orthorhombic KY(TeO$_{3}$)$_{2}$ (No. 62), on the r2SCAN structure by B3LYP → theoretical bandgap 4.66 eV
2MC-Sb$_{5}$O$_{7}$I, on the r2SCAN+rVV10 structure by DD-r²SCANH with spin-orbit coupling → theoretical bandgap 3.99 eV [observed: optical gap = 3.3 eV (2MC, single crystal, 298 K, optical absorption edge)]
zircon (ZrSiO$_{4}$) by r²SCAN+rVV10 → theoretical bandgap 5.27 eV [observed: band gap = 6.5 eV (body-centred tetragonal, approximate experimental value)]
aragonite-type SrCO$_{3}$ by optB88-vdW → theoretical bandgap 4.46 eV
CdCr$_{2}$S$_{4}$ thiospinel, on the r2SCAN structure by HSE06 → theoretical bandgap 1.98 eV [observed: optical gap = 1.6 eV (spinel, 298 K)]
MnSiO$_{3}$ clinopyroxene by HSE06 → theoretical bandgap 4.21 eV
orthorhombic PbB$_{4}$O$_{7}$ (No. 31) by r²SCAN0 → theoretical bandgap 6.72 eV
orthorhombic CdSb (No. 61), on the r2SCAN+rVV10 structure by QSGW → theoretical bandgap 0.56 eV [observed: band gap = 0.45 eV (300 K, quoted from Ermanis and Miller)]